PET-OMat-S (machine-learned potential) run on CoFe (R-3m) finished: volume per atom = 11.3 Å^3/atom; vs lab value: CoFe (Pm-3m): volume 11.66 Å³/atom (diffraction)
GGA-PBE run on Cr3SiP (Pnma) finished: volume per atom = 12.2 Å^3/atom
GGA-PBEsol run on HfTaSi2 (P4/mmm) finished: volume per atom = 17.5 Å^3/atom
r²SCAN run on alpha-trilithium nitride, [0001] axis strained uniaxially by +1% finished: volume per atom = 11.2 Å^3/atom; vs lab value: unstrained Li3N (P6/mmm): volume 11.36 Å³/atom (diffraction)
PBEsol+D3 run on Pb2CdI6 (P3m1) finished: volume per atom = 36.4 Å^3/atom
GGA-PBE run on Mg2Cd2SeTe3 (Fmm2) finished: volume per atom = 33.8 Å^3/atom
PET-OMAD-S (machine-learned potential) run on 3C-germanium carbide, -2.25% (110) biaxial strain finished: volume per atom = 11.5 Å^3/atom
GGA-PBEsol run on HfMoO4 (P21/c) finished: volume per atom = 11.8 Å^3/atom
GGA-PBEsol run on PtNi3GeSi3 (Pm) finished: volume per atom = 12.9 Å^3/atom
PET-OMAD-S (machine-learned potential) run on C5Si7 (P3m1), P = 3 GPa finished: volume per atom = 11.4 Å^3/atom
PBE+D3(BJ) run on Sn2SSe3 (P3m1) finished: volume per atom = 23.6 Å^3/atom
PET-OMat-S (machine-learned potential) run on ZrSn3S8 (R-3m) finished: volume per atom = 24.3 Å^3/atom